DFT results

| Compound | Space group | System | Theory | Remark | Result | observed |
|---|---|---|---|---|---|---|
| YRu6As4 | P-6m2 | Ge substituting for As (9-fold site), 1 in 12 | DFT (r2SCAN) | - | cell parameter a 7.131 Å; c 3.827 Å; mean distance between the dopant and its 9 nearest neighbours 2.526 Å; relative change in volume per atom 0.049 % | - |
| Al2Co2Ti | R3m, No. 160 | Mn-for-Co substitution (next to 6 Al and 6 Co), on 1 of 14 sublattice sites | DFT (r2SCAN) | - | near-Fermi-level density of states (DOS, window half-width ≈ 0.4 eV) 0.805 states/eV per atom; spin polarization P close to the Fermi level -23.87 %; M_tot per cell 15.61 μ_B; maximum local spin moment 3.214 μ_B | - |
| AgPd2S3 | P-3m1, No. 164 | neutral Pd vacancy (6-fold site), supercell size: 36 atoms, reference: pure elements | MACE-MPA-0+D3(BJ) (machine-learned potential) | - | defect formation energy 2.34 eV | - |
| SnCa2O4 | Pbam, No. 55 | Au-for-Sn substitution, on 1 of 4 sublattice sites | optB86b-vdW | - | M_tot per cell 0.998 μ_B; maximum local spin moment 0.329 μ_B | - |
| Pd6YCa | P4/mmm, No. 123 | neutral Pd vacancy (next to 8 Pd and 4 Y), supercell size: 32 atoms, reference: pure elements | SCAN+rVV10 | doubtful: it includes the strain energy of another functional's geometry | defect formation energy 1.52 eV | - |
| AlLiSe2 | Pna21, No. 33 | - | hybrid DFT (HSE06) | - | cell parameter a 6.859 Å; lattice parameter b 8.281 Å; c 6.557 Å; ρ_calc 3.421 g/cm³; mean nearest-neighbour distance 2.426 Å; shortest interatomic distance 2.385 Å | a = 6.808 Å (powder X-ray diffraction, on the paper's own axes) |
| NiSb2 | Pa-3, No. 205 | - | N12 | - | near-Fermi-level density of states (DOS, window half-width ≈ 0.4 eV) 0.415 states/eV per atom | - |
| SnSrS3 | R-3, No. 148 | Sb-for-Sn substitution, on 1 of 6 sublattice sites | PET-OMat-S (machine-learned potential) | - | energy of substitution 0.91 eV | - |
| NbTa2HfC4 | R3m, No. 160 | Pb-for-Hf substitution, on 1 of 4 sublattice sites | DFT (PBEsol) | - | near-Fermi-level density of states (DOS, window half-width ≈ 0.4 eV) 0.322 states/eV per atom | - |
| rock salt ScS | Fm-3m, No. 225 | Mn-for-Sc substitution, on 1 of 16 sublattice sites | DFT (r2SCAN) | - | cell parameter a 5.209 Å; mean distance between the dopant and its 6 nearest neighbours 2.572 Å; relative change in volume per atom -0.039 % | - |
| layered perovskite ZnK2F4 | - | - | DFT (r2SCAN) | - | cell parameter a 4.047 Å; c 13.04 Å | a = 4.056, c = 13.11 Å (298 K, powder X-ray diffraction) |
| Al3In2Sc3N8 | P2/m, No. 10 | neutral N self-interstitial, cell size N_atoms = 32 | DD-r²SCANH | - | calculated gap between the highest occupied and lowest unoccupied levels 1.236 eV; M_tot per cell 1 μ_B; maximum local spin moment 0.248 μ_B | - |
| CdAg4Ge2S7 | Cc, No. 9 | Bi-for-Ge substitution (site 1 of 2), on 1 of 4 sublattice sites | optB86b-vdW | doubtful: it includes the strain energy of another functional's geometry | energy of substitution 1.05 eV | - |
| La6CoZn2 | P-62m | Ga substituting for Zn, 1 in 6 | BEEF-vdW | - | near-Fermi-level density of states (DOS, window half-width ≈ 0.4 eV) 1.307 states/eV per atom | - |
| Sn2GeSi9 | P3m1, No. 156 | Ga-for-Ge substitution, on 1 of 4 sublattice sites | r²SCAN+SOC | - | near-Fermi-level density of states (DOS, window half-width ≈ 0.4 eV) 0.083 states/eV per atom | - |
| Cu6ScO8 | Fm-3m, No. 225 | - | DFT (r2SCAN) | - | cell parameter a 9.081 Å | - |
| CuAg2La4Mg | C2/m, No. 12 | - | hybrid DFT (HSE06) | - | calculated band-gap energy 0.00 eV | - |
| BaRuPtO6 | P312 | (11-20) surface, 5.3 Å film | DFT (PBEsol) | - | maximum local spin moment 0.529 μ_B | - |
| Pt5Y4Ca | - | (101) surface slab, ~10 Å thick ({510} of the parent cubic lattice), outermost Pt replaced by Au | DFT (r2SCAN) | - | electron work function 3.60 eV | - |
| Pb2Ag3CuTe6 | P1, No. 1 | - | DFT (PBEsol) | - | ρ_calc 6.734 g/cm³; mean nearest-neighbour distance 2.675 Å; cell parameter a 7.738 Å; lattice parameter b 7.743 Å; c 7.802 Å; average bond length from Cu to its 4 closest atoms 2.536 Å | - |
| PdPt2 | I4/mmm, No. 139 | Co-for-Pt substitution, on 1 of 18 sublattice sites | SCAN+rVV10 | - | near-Fermi-level density of states (DOS, window half-width ≈ 0.4 eV) 1.344 states/eV per atom; spin polarization P close to the Fermi level -9.96 %; maximum local spin moment 2.393 μ_B | - |
| PdSrSi3 | I4mm, No. 107 | (100) slab, slab thickness = 4.3 Å | r²SCAN+SOC | - | electron work function 3.84 eV | - |
| Ba2Au2Sn | Immm | (100) surface, 4.8 Å film | DFT (PBEsol) | - | specific surface energy 0.59 J/m^2 | - |
| VPt4 | I4/m | (100) surface, 9.2 Å film | MEAM (force field) | - | specific surface energy 3.20 J/m^2 | - |
| Hf2In5 | P4/mbm | (100) surface, 10.2 Å film | DFT (r2SCAN) | - | near-Fermi-level density of states (DOS, window half-width ≈ 0.2 eV) 0.649 states/eV per atom | - |
| Pt2RhB | Pmmn, No. 59 | - | rev-vdW-DF2 | - | near-Fermi-level density of states (DOS, window half-width ≈ 0.4 eV) 0.707 states/eV per atom | - |
| Ni2CoRu | P-6m2, No. 187 | Cu-for-Ru substitution, 25% Cu substitution | DFT (r2SCAN) | - | near-Fermi-level density of states (DOS, window half-width ≈ 0.4 eV) 1.043 states/eV per atom; spin polarization P close to the Fermi level -46.67 %; M_tot per cell 15.34 μ_B; maximum local spin moment 2.049 μ_B | - |
| Al6Ag5 | C2/m, No. 12 | - | HISS+SOC | - | near-Fermi-level density of states (DOS, window half-width ≈ 0.4 eV) 0.238 states/eV per atom | - |
| HfPtTe4 | P-3m1 | neutral Hf-on-Te antisite (next to 3 Hf), 24-atom cell | r²SCAN+rVV10 | - | near-Fermi-level density of states (DOS, window half-width ≈ 0.4 eV) 0.429 states/eV per atom | - |
| Nb2PdSi2 | P4/mbm | (100) surface, 15.9 Å film | hybrid DFT (HSE06) | - | calculated band-gap energy 0.00 eV | - |
| Pt3SeS5 | Cm | sheet, 1 layer | r²SCAN+rVV10 | doubtful | ionization potential (IP) 6.33 eV | - |
| AgAu2RhSc4 | R-3m, No. 166 | (11-20) slab, slab thickness = 11.8 Å | HSE03 | doubtful: it includes the strain energy of another functional's geometry | specific surface energy 1.19 J/m^2 | - |